Calculated properties

HSE06 run on LaAg2In2 [I4/mmm] finished: calculated band gap = 0.00 eV
WC run on CrTi2HfC4 [Cm, monoclinic] finished: calculated band gap = 0.00 eV
HSE06+D3(BJ) run on ZrTiTe4 [C2/m, monoclinic] finished: calculated band gap = 0.00 eV
GGA-PBEsol run on K2Ga2O2TeS [Pmm2, orthorhombic], 2 + 2 superlattice finished: calculated band gap = 0.00 eV
WC run on cubic Laves phase LaAl2 finished: calculated band gap = 0.00 eV [experiment: band gap = 0 eV (a metal, no gap)]
HSE06 run on TiCo2P2 [P-3m1, trigonal] finished: calculated band gap = 0.00 eV
LC-ωPBE run on ZnCN2 [R-3m, rhombohedral] finished: calculated band gap = 8.51 eV [experiment: ZnCN2 (I-42d): band gap = 4.32 eV (indirect gap)]
r²SCAN run on Cd4S2SeTe [I-4, tetragonal] finished: calculated band gap = 1.18 eV